Calculated properties

RuNiZn$_{2}$ (P4/mmm, tetragonal) by MS-PBEl => E$_{form}$ -0.02 eV/atom
rhombohedral perovskite LaCuO$_{3}$, biaxially strained by -1.5% in the (10$\bar{1}$0) plane by r²SCAN => atomic volume 11.3 Å3/atom; vs experimental value: unstrained LaCuO3 (R-3c): volume 11.54 Å³/atom (diffraction)
MnTiF$_{6}$ (manganese(II) hexafluorotitanate) (Fm$\bar{3}$m, cubic), uniaxially strained by +2% along [111] by HSE06 => atomic volume 15.8 Å3/atom
BaMg$_{2}$Ag$_{4}$ (I4/mmm, tetragonal) by r²SCAN => atomic volume 22.4 Å3/atom
Fr$_{2}$RbH$_{3}$ (I4/mmm, tetragonal) by WC => calculated band gap 2.01 eV
LiInO$_{2}$ (lithium indate) (I$\bar{4}$2d, tetragonal) by GGA-PBEsol => lowest ω$_{opt}$(Γ) (< 0 if imaginary) 118.2 1/cm, orientationally averaged electronic relative permittivity ε$_{r}$,∞ 4.137, isotropically averaged refractive index n(λ → ∞) 2.034, birefringence (n$_{e}$ − n$_{o}$) 0.042
SrAl$_{2}$C$_{2}$ (P$\bar{3}$m1, trigonal), biaxially strained by +1.6% in the (0001) plane by r²SCAN => out-of-plane strain ε$_{⊥}$ for the (0001) orientation -0.559 %
Sr$_{4}$BaZn (P4/mmm, tetragonal) by r²SCAN => atomic volume 48.1 Å3/atom
Ba$_{3}$O$_{2}$Te (P$\bar{3}$m1, trigonal) by GGA-PBEsol => orientationally averaged effective hole mass (harmonic average) 0.508 m0, Voigt–Reuss–Hill shear modulus 23.80 GPa, Young's modulus (Voigt–Reuss–Hill average) 62.36 GPa, elastic stiffness c11 79.46 GPa, elastic stiffness c12 46.00 GPa
HfScCo (Ima2, orthorhombic) by optB88-vdW => calculated band gap 0.00 eV
V$_{2}$W (I4/mmm, tetragonal) by PBEsol+DMFT => calculated band gap 0.00 eV
GeSi$_{4}$C$_{4}$Sn (I$\bar{4}$, tetragonal) by GGA-PBEsol => electron effective mass m* 0.27 m0
RuO2 (P42/mnm), +1% uniaxial strain along [100] by GGA-PBEsol => electron-phonon coupling parameter 0.932, mean free path of electrons at room temperature 4.339 nm
In2Ga2AsP2Sb (P2), +2% biaxial strain in the (100) plane by MACE-MPA-0 (machine-learned potential) => lowest ω$_{opt}$(Γ) (< 0 if imaginary) 56.05 1/cm
Na$_{2}$V$_{2}$Br$_{5}$Cl (Amm2, orthorhombic) by HSE06 (remark: not the ground state; doubtful: two programs disagree under PBEsol) => atomic volume 30.8 Å3/atom
Zn$_{2}$SSe (P$\bar{4}$m2, tetragonal), biaxially strained by +1.6% in the (001) plane by r²SCAN => calculated band gap 2.13 eV
Pd$_{4}$CuIn$_{3}$ (P4/mmm, tetragonal) by GGA-PBEsol (remark: without LO-TO splitting) => ω$_{max}$(Γ) 186 1/cm
KPtO$_{6}$I (P312, trigonal), +1.5% (11$\bar{2}$0) biaxial strain, out-of-plane dimension fixed by r²SCAN (remark: without LO-TO splitting) => ω$_{max}$(Γ) 661 1/cm
SrAl4S7 (C2/c), +2% uniaxial strain along [010], other dimensions held by GLLB-SC => calculated band gap 5.05 eV
Mg$_{2}$Sc$_{6}$CO (Fm$\bar{3}$m, cubic) by SevenNet-0 (machine-learned potential) (remark: without LO-TO splitting) => ω$_{max}$(Γ) 531 1/cm
Sc2HfN (Immm), -1.2% biaxial strain in the (001) plane by PET-OMat-S (machine-learned potential) => energy relative to the unstrained structure 4.508 meV atom⁻¹, direction-averaged in-plane stress σ$_{ip}$ (positive for tension) -3.423 GPa
BeSnSb2 (I-42d) by GGA-PBEsol => atomic volume 27.6 Å3/atom
SrHN (I4mm, tetragonal) by WC => electron effective mass m* 0.28 m0
ZrMo$_{2}$S$_{8}$ (P$\bar{3}$m1, trigonal) by HSE06+D3(BJ) => E$_{form}$ -0.54 eV/atom